Simulation summary

[GLLB-SC] WMoS₂Se₂ (P3m1): CBM effective mass = 0.53 mₑ
[DFT (PBE)] GeSi₂N₄ (P2₁/m), -1.6% (001) biaxial strain: CBM effective mass = 0.44 mₑ
[optB88-vdW] Sr₂TiSnO₆ (I4/m), +2.4% (001) biaxial strain: CBM effective mass = 0.50 mₑ
[rSCAN] MgY₂O₄ (I4/mmm): CBM effective mass = 0.52 mₑ
[SCAN] HfTi₃O₈ (Pm), -1% (001) biaxial strain: CBM effective mass = 1.96 mₑ
[DFT (PBE)] Mg₂AlTaO₆ (P4/mmm): CBM effective mass = 0.33 mₑ
[MS2] Tl₂Y₂S₃O (Pm): CBM effective mass = 0.64 mₑ
[GFN1-xTB (tight binding)] CuCl (copper(I) chloride) (F4̄3m), in the CuBr lattice: CBM effective mass = 0.51 mₑ; vs measured: unstrained CuCl (γ, F-43m): electron mass = 0.415 m_e
[GFN1-xTB (tight binding)] AlB₃P₄ (P4̄3m), uniaxially strained by +3% along [111]: CBM effective mass = 0.08 mₑ
[DFT-LDA] hexagonal Na3Sb (P63/mmc): CBM effective mass = 0.07 mₑ
[DFT (PBEsol)] BiSc2F9 (Cmmm) (remark: doubtful): CBM effective mass = 3.91 mₑ
[DFT (PBEsol)] Zn3InGaO6 (R3m), +3.6% uniaxial strain along [1-100], other dimensions held: CBM effective mass = 0.17 mₑ; vs measured: unstrained Zn3InGaO6 (R-3m): electron mass = 0.2 m_e (Seebeck coefficient against carrier density)
[DFT (PBE)] ScAlO₃ (scandium aluminate) (R3) (remark: doubtful): CBM effective mass = 2.30 mₑ
[DFT (PBE)] Y₂Sc₂InGa₂N₇ (Imm2) (remark: doubtful): CBM effective mass = 0.36 mₑ
[r2SCAN meta-GGA] Mg₂GeSnO₆ (Cc), +1% (100) biaxial strain: CBM effective mass = 0.39 mₑ
[DFT (PBE)] W₂MoO₉ (Cmmm), +2.4% (001) biaxial strain (remark: doubtful: the gap is so narrow that the bands may be inverted): CBM effective mass = 0.24 mₑ